Mg2RhAu5 [Pbam] | r²SCAN | volume: 16.5 Å³ per atom
VCa2O3 [Immm, No. 71] | r²SCAN+U | volume: 12.3 Å³ per atom
MoW3Se4S4 [P3m1, No. 156] | r²SCAN+rVV10 | volume: 19.3 Å³ per atom
In3RuSc4 [P4/mmm, No. 123] | r²SCAN | volume: 20.8 Å³ per atom
La6ScZn5 [Cmmm] | r²SCAN | volume: 27.0 Å³ per atom
PbCuF5 [C2/c] | r²SCAN | volume: 15.4 Å³ per atom
Ag2ClF [Cmce, No. 64] | r²SCAN | volume: 19.9 Å³ per atom
Y3AlGe2 [Pnma] | r²SCAN | volume: 23.6 Å³ per atom
AuAg2Ca6N [P21/c, No. 14] | r²SCAN | volume: 26.7 Å³ per atom
Eu2Cs5F13 [C2/m, No. 12] | r²SCAN | volume: 22.9 Å³ per atom
Ca9B2C4Cl8 [Cmcm, No. 63] | r²SCAN | volume: 20.5 Å³ per atom [observed: volume = 20.50 Å³/atom (diffraction)]
Al4Au8La [I4/mmm, No. 139] | r²SCAN | volume: 18.0 Å³ per atom
Ba2Au5Sn3 [Ibam] | r²SCAN | volume: 25.8 Å³ per atom
Sn3GaCu4Sr2 [P-4m2, No. 115] | r²SCAN | volume: 21.2 Å³ per atom
EuFe4Al8 [I4/mmm] | r²SCAN | volume: 14.9 Å³ per atom
AlZr6N [R-3, No. 148] | r²SCAN | volume: 20.0 Å³ per atom
Sn3Pd2Ca3 [C2/m, No. 12] | r²SCAN | volume: 25.0 Å³ per atom
InAu7Ca2 [P-4m2, No. 115] | r²SCAN | volume: 21.7 Å³ per atom
Bi2La3Se [P-3m1, No. 164] | r²SCAN+rVV10 | volume: 33.5 Å³ per atom
Ga5RuSc6 [Cmmm, No. 65] | r²SCAN | volume: 18.1 Å³ per atom
Ga4CaSr2 [Immm, No. 71] | r²SCAN | volume: 27.6 Å³ per atom
In3IrTi12 [P4/mmm, No. 123] | r²SCAN | volume: 17.9 Å³ per atom
Nb3C2As [P63/mmc, No. 194] | r²SCAN | volume: 13.3 Å³ per atom
Ac2ErTbO6 [P21/c, No. 14] | r²SCAN | volume: 15.9 Å³ per atom